{"compound": "GdV2O4", "space_group": "I41/amd", "method": "r²SCAN+rVV10", "formation energy [eV per atom]": -2.98}
{"compound": "GdBiTe3", "space_group": "R3m", "method": "HSE06+D3", "formation energy [eV per atom]": -0.91}
{"compound": "SmAuCd", "space_group": "P-62m", "method": "r2SCAN", "formation energy [eV per atom]": -0.74}
{"compound": "Ba3GeCl2", "space_group": "C2/m", "method": "r²SCAN+rVV10", "formation energy [eV per atom]": -1.81}
{"compound": "HfGe", "space_group": "Cmcm", "method": "r2SCAN", "formation energy [eV per atom]": -0.67}
{"compound": "Rb2NpO4", "space_group": "I4/mmm", "method": "r²SCAN+U", "formation energy [eV per atom]": -2.65}
{"compound": "CaMo2O4", "space_group": "Fd-3m", "method": "r²SCAN+U", "formation energy [eV per atom]": -2.35}
{"compound": "Sc5Ge3", "space_group": "P63/mcm", "system": "spin-unpolarized", "method": "r²SCAN+rVV10", "formation energy [eV per atom]": -0.94}
{"compound": "InGaS3", "space_group": "Cmc21", "method": "optB86b-vdW", "formation energy [eV per atom]": -0.66}
{"compound": "Er2CoAl4Ge2", "space_group": "I4/mmm", "method": "r2SCAN", "formation energy [eV per atom]": -0.68}
{"compound": "NiCdBi", "space_group": "F-43m", "method": "r2SCAN", "formation energy [eV per atom]": 0.01}
{"compound": "LaI3", "space_group": "Cmcm", "method": "r²SCAN+rVV10", "formation energy [eV per atom]": -1.77, "measured": "formation enthalpy -668.9 kJ/mol (298 K)"}
{"compound": "MoGeSi", "space_group": "P4/nmm", "method": "r2SCAN", "formation energy [eV per atom]": -0.31}
{"compound": "beta-iron selenide", "space_group": "P4/nmm", "method": "r²SCAN+rVV10", "formation energy [eV per atom]": -0.38, "measured": "formation enthalpy -75.3 kJ/mol (298 K)"}
{"compound": "AgMn31N32", "space_group": "I4/mmm", "method": "r2SCAN", "formation energy [eV per atom]": -0.52}
{"compound": "antimonselite (antimony selenide)", "method": "r²SCAN+D4", "formation energy [eV per atom]": -0.29, "measured": "formation enthalpy -128 kJ/mol (at 298.15 K, by direct synthesis calorimetry)"}
{"compound": "YNiIn", "space_group": "P-62m", "method": "r2SCAN", "formation energy [eV per atom]": -0.55}
{"compound": "TaW7", "space_group": "R-3m", "method": "r2SCAN", "formation energy [eV per atom]": -0.06}
{"compound": "CsInI2", "space_group": "P21/m", "method": "r²SCAN+rVV10", "formation energy [eV per atom]": -1.13}
{"compound": "Hf5Re4Cu", "space_group": "P4/mmm", "method": "r2SCAN", "formation energy [eV per atom]": -0.33}
{"compound": "ZrTiIr", "space_group": "Imma", "method": "r2SCAN", "formation energy [eV per atom]": -0.84}
{"compound": "Sr2AgO2Cl", "space_group": "R-3m", "method": "r2SCAN", "formation energy [eV per atom]": -2.29}
{"compound": "AlB2-type tantalum diboride", "space_group": "P6/mmm", "method": "r2SCAN", "formation energy [eV per atom]": -0.68, "measured": "formation enthalpy -52 kcal/mol, or -0.752 eV/atom (hexagonal)"}
{"compound": "Hg24Cd7CoSe32", "space_group": "Cm", "method": "r²SCAN+rVV10", "formation energy [eV per atom]": -0.33}
{"compound": "InV2O5", "space_group": "Cmcm", "method": "HSE06", "formation energy [eV per atom]": -2.29}
{"compound": "LaCuS2", "space_group": "P21/c", "method": "r2SCAN", "formation energy [eV per atom]": -1.70}
{"compound": "Cs4SrH6", "space_group": "R-3c", "method": "HSE06", "formation energy [eV per atom]": -0.27}
{"compound": "Mg4Sn2N", "space_group": "I41/amd", "method": "r2SCAN", "formation energy [eV per atom]": -0.34}
{"compound": "Cs2Se3", "space_group": "Cmc21", "method": "r²SCAN+rVV10", "formation energy [eV per atom]": -1.01}
{"compound": "K2Pb2Te3", "space_group": "Pnma", "method": "r²SCAN+rVV10", "formation energy [eV per atom]": -0.78}
{"compound": "HfGeTe3", "space_group": "Pnma", "method": "r²SCANh", "formation energy [eV per atom]": -0.63}
{"compound": "Rb3NaRu2O8", "space_group": "P-3m1", "method": "r2SCAN", "formation energy [eV per atom]": -1.47}